Computed values

NbZrCN in P4/mmm; PBE; cell length a 3.237 Å; unit-cell parameter c 4.507 Å
MoWS$_2$Se$_2$ in Pm, S-site Cl (site 2 of 4), 1 in 8; r2SCAN+D3(BJ); cell length a 5.591 Å; b-axis lattice constant 3.224 Å; unit-cell parameter c 12.79 Å; ⟨d⟩ from the doped site to its 3 NNs 2.510 Å; volumetric strain based on volume per atom 0.051 %
ZrTi2SnTe8 in P2/m, Al substituting for Sn, 1 in 4; PBE+D3(BJ); cell length a 6.382 Å; b-axis lattice constant 7.761 Å; unit-cell parameter c 6.734 Å; ⟨d⟩ from the doped site to its 6 NNs 2.786 Å; volumetric strain based on volume per atom -1.014 %
YScInN3 in Cm; r2SCAN; cell length a 17.19 Å; b-axis lattice constant 3.328 Å; unit-cell parameter c 5.770 Å
NiCoNbSi$_2$ in I$\bar{4}$m2; PBEsol; cell length a 3.557 Å; unit-cell parameter c 9.922 Å; D$_{calc}$ 7.054 g/cc; average nearest-neighbor distance ⟨d$_{NN}$⟩ 2.330 Å; smallest interatomic separation 2.221 Å
ordered Sn$_{0.1}$Si$_{0.4}$Ge$_{0.5}$ in Cm, Si-site B (site 1 of 4), 1 in 12; PBEsol; cell length a 13.10 Å; b-axis lattice constant 3.937 Å; unit-cell parameter c 9.695 Å; ⟨d⟩ from the doped site to its 4 NNs 2.123 Å; volumetric strain based on volume per atom -2.917 %
GeSb2Te4 in R-3m; PBEsol; cell length a 4.247 Å; unit-cell parameter c 38.79 Å; D$_{calc}$ 6.797 g/cc; average nearest-neighbor distance ⟨d$_{NN}$⟩ 2.980 Å; smallest interatomic separation 2.932 Å; vs expt.: a = 4.24, c = 41.125 Å (stable, layered), density = 6.467 g/cm³ (stable, layered, calculated from lattice parameters)
In$_2$BAs$_3$ in P3m1; PBEsol; cell length a 4.001 Å; unit-cell parameter c 10.05 Å; D$_{calc}$ 5.544 g/cc; average nearest-neighbor distance ⟨d$_{NN}$⟩ 2.359 Å; smallest interatomic separation 2.048 Å
Bi$_2$Sb$_2$SeTe$_5$, nanosheet; PBE; cell length a 4.327 Å; b-axis lattice constant 7.494 Å; average nearest-neighbor distance ⟨d$_{NN}$⟩ 3.053 Å; thickness between the outermost atoms 7.487 Å; mean nearest-neighbour (NN) distance of tellurium for a coordination number of 3 3.068 Å
Al$_2$Ru in P4/mmm, Al-site Ga, 1 in 16; PBEsol; cell length a 4.181 Å; unit-cell parameter c 2.839 Å; ⟨d⟩ from the doped site to its 10 NNs 2.762 Å; volumetric strain based on volume per atom -0.012 %
rutile CrO$_2$, Cr-site Al, 1 in 8; r2SCAN; cell length a 4.408 Å; unit-cell parameter c 2.902 Å; ⟨d⟩ from the doped site to its 6 NNs 1.889 Å; volumetric strain based on volume per atom -1.042 %
Sr4Sn2BiSbP4 in Fmm2, Ca substituting for Sr (next to 5 P and 1 Sn), 1 in 8; PBE; cell length a 8.813 Å; b-axis lattice constant 8.823 Å; unit-cell parameter c 18.02 Å; ⟨d⟩ from the doped site to its 6 NNs 3.106 Å; volumetric strain based on volume per atom -1.224 %
ordered Al$_{0.75}$In$_{0.25}$N in Cm; r2SCAN; cell length a 11.77 Å; b-axis lattice constant 3.202 Å; unit-cell parameter c 5.574 Å; D$_{calc}$ 4.501 g/cc; average nearest-neighbor distance ⟨d$_{NN}$⟩ 1.917 Å; cell angle beta (conventional cell) 117.8 °
KCl, thin (001)-oriented layer, about 12 Å thick; PBEsol; cell length a 4.396 Å; average nearest-neighbor distance ⟨d$_{NN}$⟩ 3.100 Å; thickness between the outermost atoms 9.378 Å
ZnSiPAs in R3m, Zn-site In, 1 in 7; rev-vdW-DF2; cell length a 3.931 Å; unit-cell parameter c 19.01 Å; ⟨d⟩ from the doped site to its 4 NNs 2.561 Å; volumetric strain based on volume per atom 2.588 %
MoNbS$_4$ in Cm; PBE+D3(BJ); cell length a 11.82 Å; b-axis lattice constant 3.231 Å; unit-cell parameter c 5.606 Å; D$_{calc}$ 4.980 g/cc; average nearest-neighbor distance ⟨d$_{NN}$⟩ 2.416 Å; cell angle beta (conventional cell) 99.18 °
Bi$_2$Mg$_2$Yb in P$\bar{3}$m1, under -1.2% of biaxial strain in the (0001) plane; PBE; cell length a 4.708 Å; unit-cell parameter c 7.714 Å; vs expt.: unstrained Bi2Mg2Yb (CaAl2Si2 type, trigonal, P-3m1): a = 4.732, c = 7.665 Å (300 K, neutron powder diffraction)
Zn$_2$MgO$_3$ in P3m1; PBE; cell length a 3.292 Å; unit-cell parameter c 15.71 Å
CuSnO$_2$ in P4mm; PBE+D3(BJ); cell length a 3.861 Å; unit-cell parameter c 4.042 Å
ThSb$_2$ in Cmme, under +1.5% of biaxial strain in the (110) plane; PBEsol; cell length a 6.130 Å; b-axis lattice constant 6.267 Å; unit-cell parameter c 9.134 Å
Al$_2$CuNi in P4/mmm, Cu-site Pt, 25% Pt; PBE; cell length a 2.943 Å; unit-cell parameter c 5.951 Å; ⟨d⟩ from the doped site to its 8 NNs 2.626 Å; volumetric strain based on volume per atom 1.587 %
ordered Ga$_{0.5}$In$_{0.5}$N in R$\bar{3}$m; PBEsol; cell length a 3.138 Å; unit-cell parameter c 15.46 Å; D$_{calc}$ 8.031 g/cc; average nearest-neighbor distance ⟨d$_{NN}$⟩ 2.189 Å; smallest interatomic separation 2.153 Å
AlNb in Cmmm, Al-site Zn (site 2 of 2), 5.56% Zn; PBEsol; cell length a 3.996 Å; b-axis lattice constant 12.85 Å; unit-cell parameter c 3.828 Å; ⟨d⟩ from the doped site to its 12 NNs 2.855 Å; volumetric strain based on volume per atom -0.259 %
LiOH in P4/nmm; rev-vdW-DF2; cell length a 3.529 Å; unit-cell parameter c 4.270 Å; D$_{calc}$ 1.496 g/cc; average nearest-neighbor distance ⟨d$_{NN}$⟩ 1.302 Å; average layer spacing d$_{avg}$ 4.270 Å; vs expt.: a = 3.557, c = 4.349 Å (tetragonal), density = 1430 kg/m³
Cu2TlSe2 in I4/mmm, S substituting for Se, 25% S; r2SCAN; cell length a 3.833 Å; unit-cell parameter c 14.17 Å; ⟨d⟩ from the doped site to its 4 NNs 2.324 Å; volumetric strain based on volume per atom -2.176 %
Ta$_2$O$_5$ in Pmmn, O-site F (site 3 of 3), 10% F; PBE; cell length a 3.905 Å; b-axis lattice constant 13.35 Å; unit-cell parameter c 3.864 Å; ⟨d⟩ from the doped site to its 2 NNs 2.096 Å; volumetric strain based on volume per atom 1.572 %
Ga$_6$N$_5$P in Cm, N-site O (site 3 of 5), 1 in 10; r2SCAN; cell length a 17.40 Å; b-axis lattice constant 3.313 Å; unit-cell parameter c 5.332 Å; ⟨d⟩ from the doped site to its 4 NNs 2.056 Å; volumetric strain based on volume per atom 1.313 %
InAlAs2 in P-3m1; r2SCAN; cell length a 3.864 Å; unit-cell parameter c 6.402 Å
RuLaSi in P4/nmm, Ru-site Cu, 1 in 8; PBEsol; cell length a 4.165 Å; unit-cell parameter c 7.105 Å; ⟨d⟩ from the doped site to its 4 NNs 2.460 Å; volumetric strain based on volume per atom -1.007 %
delta-MoN in P63mc, O substituting for N (site 2 of 2), 12.5% O; PBE; cell length a 5.734 Å; unit-cell parameter c 5.717 Å; ⟨d⟩ from the doped site to its 6 NNs 2.240 Å; volumetric strain based on volume per atom 0.341 %
HfMoSe3Te in P3m1; rev-vdW-DF2; cell length a 3.478 Å; unit-cell parameter c 13.43 Å
Zn4SSeTe2 in Cm; PBE; cell length a 13.78 Å; b-axis lattice constant 4.168 Å; unit-cell parameter c 7.202 Å; D$_{calc}$ 5.121 g/cc; average nearest-neighbor distance ⟨d$_{NN}$⟩ 2.479 Å; cell angle beta (conventional cell) 100.2 °